According to DFT-PBEsol, BaNiZnF6 (barium nickel zinc fluoride) (P312, #149) (remark: without LO-TO splitting) has a highest-frequency Γ mode without LO–TO splitting of 440 cm⁻¹.
According to DFT-PBEsol, Y2C3N6 (C2/m, #12) (biaxially strained by -1.5% in the (001) plane) has an energy difference ΔE with respect to the unstrained lattice of 3.039 meV/atom and an average of the two in-plane principal stresses (tension taken as positive) of -2.665 GPa.
According to DFT-PBEsol, CsNaMg2Sb2 (cesium sodium magnesium antimonide) (P-3m1, #164) has an average volume per atom of 31.6 Å³/atom.
According to DFT-PBEsol, tetragonal zircon BiVO4 (I41/amd, #141) (biaxially strained by +0.75% in the (001) plane) has an average volume per atom of 14.4 Å³/atom. Experimentally, unstrained BiVO4 (I41/amd) has a volume of 14.63 Å³/atom (diffraction).